{"formula": "tsumoite (BiTe)", "case": "biaxial ε∥ = +2.4%, (0001) plane", "experiment": "unstrained BiTe (P-3m1): volume 33.89 Å³/atom (diffraction)", "xc": "DFT-LDA", "mean atomic volume [A^3/atom]": 33.9}